Simulation summary

PET-OMat-S (machine-learned potential) gives bismuth oxyselenide (Bi2O2Se) in I4/mmm, No. 139 a V/N of 19.1 Å3/atom. In experiments on it, the volume is 18.49 Å³/atom (diffraction).
DFT (LDA) predicts that distrontium germanide (Sr2Ge) in Fm-3m, No. 225 has a V/N of 34.8 Å3/atom. As measured, Sr2Ge (Pnma) has a volume of 33.67 Å³/atom (diffraction).
DFT-HSE06 gives ZrRuFeSi in F-43m a computed E_gap of 1.66 eV.
PET-OMat-S (machine-learned potential) predicts that Sn3Nb4Sc4Ge in I4mm, No. 107 has a lowest optical phonon frequency at Γ (imaginary shown as negative) of 67.02 cm⁻¹.
DFT-HSE06 gives ZrHfP2S2 in Imm2, No. 44 (on the lattice of HfZrAs2S2) a computed E_gap of 0.00 eV.
MACE-MPA-0 (machine-learned potential) predicts that LuSb2O4Cl in P4/mmm, No. 123 has a V/N of 15.2 Å3/atom.
DFT-HSE06 predicts that InAlY2I8 in P-1, No. 2 (remark: doubtful: it includes the strain energy of another functional's geometry) has a mixing energy relative to YAlI4 and YInI4 in the C2/m structure of 2.840 meV atom⁻¹.
SevenNet-0 (machine-learned potential) predicts that cubic Laves phase Co2Yb (remark: without LO-TO splitting) has an ω_max(Γ) of 199 cm⁻¹.
DFT-r2SCAN gives orthorhombic zinc silicon nitride in Pna2_1, No. 33 (+0.5% biaxial strain in the (001) plane) a computed lowest direct bandgap of 4.124 eV.
vdW-DF2 predicts that Bi4YLa3 in Cmmm, No. 65 has an electronic density of states near the Fermi level (within about 0.2 eV) of 0.091 states/eV per atom.
DFT-HSE06 predicts that AgSn2P3 in Cc has a computed E_gap of 0.36 eV.
DFT-PBEsol predicts that In4Cr in Im-3m, No. 229 has an electronic density of states near the Fermi level (within about 0.2 eV) of 0.185 states/eV per atom.
PET-OMat-S (machine-learned potential) predicts that ZrHfLa2Ge2 in Immm, No. 71 has a formation energy of -0.62 eV atom⁻¹.
DFT-r2SCAN gives Zn2CaBaGe2 in P-3m1, No. 164 an electronic density of states near the Fermi level (within about 0.2 eV) of 0.165 states/eV per atom.
DFT-PBEsol predicts that Zn2CaBaSi2 in P-3m1, No. 164 has a formation energy of -0.44 eV atom⁻¹.
PBEsol+DMFT gives Sc4HfTiIn6 in I4/mmm a largest long-lived d-shell local moment in the paramagnetic state of 0.485 μB, a largest instantaneous d-shell moment m_inst of 1.680 μB and a quasiparticle mass enhancement 1/Z of 1.078.
optPBE-vdW gives SnIn in P4/mmm, No. 123 (+1% uniaxial strain along [100]) (remark: doubtful: the k-mesh, or the interpolation on it, may be too coarse) a lowest optical phonon frequency at Γ (imaginary shown as negative) of 22.94 cm⁻¹.
MACE-MPA-0+D3(BJ) (machine-learned potential) gives barium aluminum tantalate (Ba2AlTaO6) in Fm-3m, No. 225 a Voigt–Reuss–Hill shear modulus of 101.2 GPa, a Young's modulus E in the Hill approximation of 253.2 GPa, an isotropic Poisson ratio (VRH) of 0.251, a longitudinal sound speed in the polycrystalline material of 6.367 km s⁻¹, a polycrystalline transverse sound velocity of 3.670 km s⁻¹ and a Debye temperature (elastic) of 518.8 K.
r2SCAN+SOC predicts that Cu3BaSi in R3m, No. 160 has an electronic density of states near the Fermi level (within about 0.2 eV) of 0.286 states/eV per atom.
PBEsol+DMFT gives Pt8RuFe3 in C2/m, No. 12 (remark: not the ground state) a largest long-lived d-shell local moment in the paramagnetic state of 2.728 μB and a largest instantaneous d-shell moment m_inst of 2.925 μB.
DFT-PBEsol predicts that Heusler Co2MnGe (+1.6% uniaxial strain along [111]) has a V/N of 11.4 Å3/atom.
CAM-B3LYP gives BiHBr2 in P63/mmc a computed E_gap of 3.92 eV.
DFT-r2SCAN predicts that Sr2PbS3 in P-3m1 has a hole effective mass m_h* harmonically averaged over directions of 0.508 m0.
DFT-r2SCAN gives strontium disulfide (SrS2) in C2/c, No. 15 a one-third of the trace of the high-frequency dielectric tensor of 4.909 and a n_avg (long-wavelength limit, mean over directions) of 2.216.
SOGGA predicts that PtRb2Se2 in Immm, No. 71 (+3.6% biaxial strain in the (100) plane, other dimensions held) has a strain-induced change in total energy of 12.47 meV atom⁻¹ and a mean in-plane stress (negative in compression) of 1.836 GPa.
r2SCAN-L gives Sr4GeTeI2 in P2/m, No. 10 (+1.5% uniaxial strain along [100]) a computed lowest direct bandgap of 0.331 eV.
DD-r2SCANH gives ZrO2 in C2/m a computed lowest direct bandgap of 7.301 eV. Measurements on ZrO2 (monoclinic, P21/c) find a smallest direct gap of 5.3 eV (electron energy loss spectroscopy).
DFT-PBEsol predicts that Ba4Ge2SeS7 in P1, No. 1 has a max. Γ phonon freq. (computed cell) of 395.5 cm⁻¹.
DFT-PBEsol gives GaAl3N4 in P-43m, No. 215 a bulk modulus of 199 GPa.
PET-OMat-S (machine-learned potential) gives ZnNiLa2 in Amm2, No. 38 (at 1.5 GPa) a V/N of 24.6 Å3/atom.
DFT-HSE06 gives Zn3MgTeS2Se in Amm2, No. 38 a CBM effective mass of 0.17 m0.
HSE06+D3(BJ) predicts that nickel(II) telluride (NiTe) in R-3m, No. 166 (-1% uniaxial strain along [1-100]) has a lowest optical phonon frequency at Γ (imaginary shown as negative) of 91.90 cm⁻¹.